## NiSBr, nanosheet
GGA-PBE results
D(E) averaged from about 0.2 eV below to about 0.2 eV above EF: 0.621 states/eV per atom

## MoHfN₂ (space group P6̄m2)
GGA-PBE results
D(E) averaged from about 0.2 eV below to about 0.2 eV above EF: 0.377 states/eV per atom

## NiFeSr₂O₆ (space group P4/mmm), +1.12% [001]/[100] shear strain
GGA-PBE results
D(E) averaged from about 0.2 eV below to about 0.2 eV above EF: 0.612 states/eV per atom
maximum atom-resolved spin moment: 2.674 Bohr magnetons
elastic strain energy: 0.396 meV/atom
shear stress component: 1.010 GPa

## LuTiSeO6 (space group P312)
r2SCAN meta-GGA results
D(E) averaged from about 0.2 eV below to about 0.2 eV above EF: 0.500 states/eV per atom

## Fe2Co4InAl (space group R-3m)
DFT-LDA results
remark: doubtful
D(E) averaged from about 0.2 eV below to about 0.2 eV above EF: 0.325 states/eV per atom
spin polarisation near the Fermi level: 28.82 %

## A15 PbV₃
GGA-PBEsol results
D(E) averaged from about 0.2 eV below to about 0.2 eV above EF: 1.498 states/eV per atom

## Ir₂PdRuGe₄ (space group Pm)
GGA-PBE results
D(E) averaged from about 0.2 eV below to about 0.2 eV above EF: 0.389 states/eV per atom

## PbGeSe₂Te, nanosheet
rVV10 results
D(E) averaged from about 0.2 eV below to about 0.2 eV above EF: 0.783 states/eV per atom

## Pt₃Se₄Te₂ (space group P3m1)
DFT-LDA results
D(E) averaged from about 0.2 eV below to about 0.2 eV above EF: 0.325 states/eV per atom

## PbSn₂Si (space group Pmm2), +1.5% biaxial strain in (001), no Poisson relaxation
PBEsol+D3(BJ) results
remark: doubtful
D(E) averaged from about 0.2 eV below to about 0.2 eV above EF: 0.150 states/eV per atom

## InNiZr₂Li (space group Cmmm), -1% (001) biaxial strain
DFT-LDA results
D(E) averaged from about 0.2 eV below to about 0.2 eV above EF: 0.802 states/eV per atom
elastic strain energy: 1.008 meV/atom
average in-plane normal stress (+ tensile, − compressive): -0.903 GPa

## Mg2Cu5 (space group I4/mmm)
r²SCAN+D4 results
D(E) averaged from about 0.2 eV below to about 0.2 eV above EF: 0.309 states/eV per atom

## SnGe₂ (space group Pnnm)
GGA-PBE results
D(E) averaged from about 0.2 eV below to about 0.2 eV above EF: 0.501 states/eV per atom

## EuCuO2 (space group R-3m)
GGA-PBE results
D(E) averaged from about 0.2 eV below to about 0.2 eV above EF: 1.084 states/eV per atom
avg. Fermi velocity vF: 0.985 10⁵ m/s
spin polarisation near the Fermi level: 100 %
maximum atom-resolved spin moment: 6.114 Bohr magnetons

## CuNaAs (space group P6₃/mmc)
GGA-PBE results
D(E) averaged from about 0.2 eV below to about 0.2 eV above EF: 0.646 states/eV per atom
VRH shear modulus G: 19.32 GPa
E_VRH: 50.03 GPa
elastic stiffness coefficient c11: 115.2 GPa
elastic stiffness coefficient c12: 58.51 GPa
elastic stiffness coefficient c13: 14.97 GPa

## ordered Ta₀.₅Nb₀.₅C (space group R3̄m), under uniaxial strain of +2% in the [112̄0] direction
GGA-PBEsol results
D(E) averaged from about 0.2 eV below to about 0.2 eV above EF: 0.344 states/eV per atom
avg. Fermi velocity vF: 7.439 10⁵ m/s
elastic strain energy: 6.757 meV/atom
uniaxial stress (tension positive): 9.850 GPa

## Ga₂Se₂Te, nanosheet, in the unit cell of Sb₂Se₂Te
r2SCAN meta-GGA results
remark: doubtful
D(E) averaged from about 0.2 eV below to about 0.2 eV above EF: 0.334 states/eV per atom

## GePb₃C₃Sn (space group Pm), -2% (100) biaxial strain
GGA-PBEsol results
D(E) averaged from about 0.2 eV below to about 0.2 eV above EF: 0.182 states/eV per atom
elastic strain energy: 8.999 meV/atom
average in-plane normal stress (+ tensile, − compressive): -3.366 GPa

## famatinite-type Cu₃AsSe₄
PW91 results
D(E) averaged from about 0.2 eV below to about 0.2 eV above EF: 0.337 states/eV per atom

## TaO₂ (space group I4₁/amd), at p = 6 GPa
r2SCAN meta-GGA results
D(E) averaged from about 0.2 eV below to about 0.2 eV above EF: 0.197 states/eV per atom

## OsNbLi₂S₆ (space group R3̄), at p = 6 GPa
GGA-PBEsol results
D(E) averaged from about 0.2 eV below to about 0.2 eV above EF: 0.664 states/eV per atom

## HfC (space group Fm3̄m), in the unit cell of TaC
GGA-PBE results
D(E) averaged from about 0.2 eV below to about 0.2 eV above EF: 0.137 states/eV per atom
VRH shear modulus G: 235.8 GPa
E_VRH: 582.4 GPa
elastic stiffness coefficient c11: 793.6 GPa
elastic stiffness coefficient c12: 152.5 GPa
elastic stiffness coefficient c44: 191.7 GPa
expt.: unstrained HfC (B1 NaCl, Fm-3m): C12 = 114 GPa (298 K), C44 = 180 GPa (298 K); unstrained HfC (Fm-3m): Young's modulus = 460 GPa, C11 = 500 GPa; unstrained HfC (NaCl type, Fm-3m): shear modulus = 182 GPa (298 K, sample density 11.94 g/cm3, not fully dense)

## Al (space group Im3̄m)
GGA-PBEsol results
D(E) averaged from about 0.2 eV below to about 0.2 eV above EF: 0.427 states/eV per atom
total energy relative to the hexagonal close-packed (A3) phase: 65.86 meV/atom

## HfN (space group Fm-3m), on the lattice of NbN
GGA-PBE results
D(E) averaged from about 0.2 eV below to about 0.2 eV above EF: 0.291 states/eV per atom
avg. Fermi velocity vF: 11.24 10⁵ m/s